{"compound": "rock-salt TiN", "method": "DFT (LDA)", "average DOS within approximately ±0.2 eV of the Fermi level [states/eV per atom]": 0.386, "mean Fermi velocity ⟨vF⟩ [10⁵ m/s]": 7.556, "shear modulus (VRH average) [GPa]": 212.0, "isotropic Young's modulus in the Voigt–Reuss–Hill (VRH) scheme [GPa]": 522.6, "C11 [GPa]": 691.4, "C12 [GPa]": 142.7, "experiment": "shear modulus = 173 GPa (Brillouin scattering), Young's modulus = 350 GPa, C11 = 631 GPa (cubic), C12 = 165 GPa (cubic)"}
{"compound": "Ni₁₅Al₄Ge", "space_group": "P4/mmm, tetragonal", "method": "DFT-PBEsol", "largest atomic spin magnetic moment [μ_B]": 0.243}
{"compound": "CaMg₄Y", "space_group": "P-6m2, hexagonal", "method": "DFT-PBEsol", "cell volume per atom [Å³/atom]": 26.3}
{"compound": "trigonal Te", "space_group": "P3221", "system": "-1.6% biaxial strain in the (0001) plane", "method": "PET-MAD-S 1.6+D3(BJ) (machine-learned potential)", "strain energy Es [meV per atom]": 1.045, "average in-plane normal stress (+ tensile, − compressive) [GPa]": -0.296}
{"compound": "MoWS₄", "space_group": "P-6m2, hexagonal", "system": "(0001) in-plane biaxial strain of -0.8%", "method": "optB88-vdW", "directionally averaged hole effective mass (harmonic mean) [m_0]": 0.766}
{"compound": "CuSnO₂", "system": "sheet, uniaxial Δa/a0 = -1%, with a the shortest lattice vector", "method": "DFT (r2SCAN)", "remark": "doubtful", "average DOS within approximately ±0.2 eV of the Fermi level [states/eV per atom]": 0.210}
{"compound": "GaInSb₂", "space_group": "Ima2, orthorhombic", "method": "DFT-PBEsol", "enthalpy of formation [eV/atom]": -0.08}
{"compound": "Ru2CoNi", "space_group": "P2/m", "system": "on the lattice of Fe2CoNi", "method": "DFT-PBE", "calculated bandgap energy [eV]": 0.00}
{"compound": "NbRe₃", "space_group": "P4/mmm, tetragonal", "method": "DFT-PBEsol", "calculated density [g/cc]": 17.75, "average distance from each atom to its closest neighbor [Å]": 2.705, "cell parameter a [Å]": 4.424, "c [Å]": 3.114, "Re-site bond length averaged over the 8 nearest neighbours [Å]": 2.705}
{"compound": "Ba₂MgNi₄Ge₄", "space_group": "Cmcm, orthorhombic", "method": "DFT-PBE", "largest atomic spin magnetic moment [μ_B]": 0.000}
{"compound": "LiPN2", "space_group": "I-42d", "system": "-1% biaxial strain in the (001) plane", "method": "DFT-PBE", "directionally averaged hole effective mass (harmonic mean) [m_0]": 1.341, "strain energy Es [meV per atom]": 0.982, "average in-plane normal stress (+ tensile, − compressive) [GPa]": -1.598}
{"compound": "Sr₂TiSnO₆", "space_group": "Fm-3m, cubic", "system": "(110) in-plane biaxial strain of -0.5%", "method": "DFT-PBE", "calculated density [g/cc]": 5.623, "average distance from each atom to its closest neighbor [Å]": 2.144, "minimum first-shell coordination distance d_min of O [Å]": 1.956, "maximum first-shell O–neighbour separation r_max [Å]": 2.054, "out-of-plane strain ε⊥ for the (110) orientation [%]": 0.343}
{"compound": "HfTa₂N₃", "space_group": "P-3m1, trigonal", "method": "DFT-PBEsol", "enthalpy of formation [eV/atom]": -1.34}
{"compound": "Ti3TaSi8", "space_group": "C222", "method": "DFT (LDA)", "cell volume per atom [Å³/atom]": 13.6}
{"compound": "LiC", "space_group": "Immm", "system": "+1% biaxial strain in the (010) plane", "method": "PET-OMat-S (machine-learned potential)", "cell volume per atom [Å³/atom]": 11.9, "experiment": "unstrained LiC (Immm): volume = 11.99 Å³/atom (diffraction)"}
{"compound": "arsenopyrite (FeAsS)", "method": "DFT-PBE", "remark": "doubtful", "directionally averaged hole effective mass (harmonic mean) [m_0]": 1.770}
{"compound": "HfMoN2", "space_group": "C2/m", "method": "DFT (r2SCAN)", "average DOS within approximately ±0.2 eV of the Fermi level [states/eV per atom]": 0.204}
{"compound": "MgCd2ZnO4", "space_group": "Cm", "system": "-2.25% uniaxial strain along [100], other dimensions held", "method": "DFT-PBEsol", "strain energy Es [meV per atom]": 3.975, "uniaxial tensile stress (negative in compression) [GPa]": -3.870}
{"compound": "Hf4CN3", "space_group": "C2/m", "system": "started as C2/m (form 2)", "method": "r2SCAN+rVV10", "average DOS within approximately ±0.4 eV of the Fermi level [states/eV per atom]": 0.236}
{"compound": "Si₂GeO₆", "space_group": "C2, monoclinic", "method": "DFT-PBEsol", "calculated bandgap energy [eV]": 4.52}
{"compound": "A15 Mo₃Al", "method": "DFT (r2SCAN)", "average DOS within approximately ±0.2 eV of the Fermi level [states/eV per atom]": 0.447}
{"compound": "GeS", "system": "sheet, uniaxial ΔL/L0 = +2.4% along the in-plane direction orthogonal to a shortest lattice vector", "method": "HSEsol", "ionization energy [eV]": 4.98}
{"compound": "YSc₂InN₄", "space_group": "I-4m2, tetragonal", "system": "(001) in-plane biaxial strain of +0.75%", "method": "SevenNet-l3i5 (machine-learned potential)", "strain energy Es [meV per atom]": 1.362, "average in-plane normal stress (+ tensile, − compressive) [GPa]": 2.246}
{"compound": "KNaFe₄As₄", "space_group": "Cmmm, orthorhombic", "system": "ferromagnetic", "method": "DFT-PBEsol", "average DOS within approximately ±0.2 eV of the Fermi level [states/eV per atom]": 0.896, "spin polarisation in the vicinity of the Fermi level [%]": -63.12, "largest atomic spin magnetic moment [μ_B]": 0.850}